DFT results

Task: estimate the PBEsol result for Fe6Cr2MoMn3 (Immm).
Answer: atomic volume 11 Å3/atom

Task: estimate the BEEF-vdW result for CoNi₂Si₃ (P2₁/m).
Answer: atomic volume 12 Å3/atom

Q: What does r2SCAN give for Ag₂Cu (Fmmm)?
A: The atomic volume is 15 Å3/atom.

Q: What does LDA give for Zr₄S₇Se (Cm)?
A: The atomic volume is 21 Å3/atom.

Q: What does r2SCAN give for Ti2MoCo2IrSi3 (Pm)?
A: The atomic volume is 13 Å3/atom.

Task: estimate the PBEsol result for calcium silicon nitride (CaSiN₂) (I4̄2d).
Answer: atomic volume 12 Å3/atom
Experimentally, CaSiN2 (Pbca) has a volume of 12.11 Å³/atom (150 K, diffraction).

Task: estimate the r2SCAN result for Rh5Si3 (Pbam).
Answer: atomic volume 13 Å3/atom

Q: What does PBEsol+D3(BJ) give for Ba₃AsPS₈ (P3m1)?
A: The atomic volume is 24 Å3/atom.

Q: What does MACE-MPA-0 (machine-learned potential) give for Y₃NpH₈ (Pm3̄m) (remark: not the ground state)?
A: The atomic volume is 12 Å3/atom.

Task: estimate the SevenNet-0 (machine-learned potential) result for Rh2Co3 (R-3m).
Answer: atomic volume 12 Å3/atom

Task: estimate the HSE06 result for K₂Mg₂AsSb (P4mm).
Answer: atomic volume 29 Å3/atom

Task: estimate the LDA result for Zr4I4Br3Cl (P1).
Answer: atomic volume 27 Å3/atom

Task: estimate the PBEsol result for CoPt₄Ni (P4/mmm).
Answer: atomic volume 14 Å3/atom

Q: What does BEEF-vdW give for Ca3ZnCd3 (Imm2)?
A: The atomic volume is 29 Å3/atom.

Task: estimate the r2SCAN result for La5As4Bi (I4/mmm).
Answer: atomic volume 31 Å3/atom

Q: What does optB88-vdW give for WSTe (Pm)?
A: The atomic volume is 23 Å3/atom.

Task: estimate the PBEsol result for In₂Al₄AsPSb₄ (Cm).
Answer: atomic volume 28 Å3/atom

Task: estimate the SevenNet-0 (machine-learned potential) result for InGa3Sb4 (Pm-3m).
Answer: atomic volume 26 Å3/atom

Task: estimate the r2SCAN result for neptunium tetrachloride (NpCl₄) (I4₁/amd).
Answer: atomic volume 27 Å3/atom
Experiment gives it a volume of 25.38 Å³/atom (diffraction).

Task: estimate the PET-OMat-S (machine-learned potential) result for Nb₅Cr₄Fe (P4/mmm).
Answer: atomic volume 15 Å3/atom

Task: estimate the r2SCAN result for ScPb2BiO6 (P21/c).
Answer: atomic volume 14 Å3/atom

Q: What does MACE-MPA-0 (machine-learned potential) give for YNi₂Zn₄ (P4₂/mnm)?
A: The atomic volume is 16 Å3/atom.

Q: What does PBEsol give for Zr₆MnSn₂ (P6̄2m)?
A: The atomic volume is 21 Å3/atom.

Q: What does PBEsol give for TiTaGe (P-62m)?
A: The atomic volume is 16 Å3/atom.

Q: What does HSE06 give for Hf₃TiMo₂C₄N₂ (C2)?
A: The atomic volume is 11 Å3/atom.

Q: What does PET-OMat-S (machine-learned potential) give for Ti2VSi2Ge (Cmmm)?
A: The atomic volume is 15 Å3/atom.

Task: estimate the r²SCAN+SOC result for Nb2AlW12 (I4/m).
Answer: atomic volume 16 Å3/atom

Q: What does r²SCAN+D3(BJ) give for scandium monoxide (ScO) (R3̄m)?
A: The atomic volume is 14 Å3/atom.

Task: estimate the SevenNet-l3i5 (machine-learned potential) result for Ti₆NO (P3̄1c).
Answer: atomic volume 14 Å3/atom

Q: What does r2SCAN give for chalcopyrite CdGeP2 (I-42d)?
A: The atomic volume is 22 Å3/atom.
In experiments on it, the volume is 22.15 Å³/atom (diffraction).

Q: What does SevenNet-l3i5 (machine-learned potential) give for α-tellurium dioxide (P4₁2₁2)?
A: The atomic volume is 16 Å3/atom.
In experiments on it, the volume is 14.66 Å³/atom (diffraction).

Task: estimate the HSE06+D3 result for Li₄H₁₆As₃PC₄O₁₂ (P1).
Answer: atomic volume 10 Å3/atom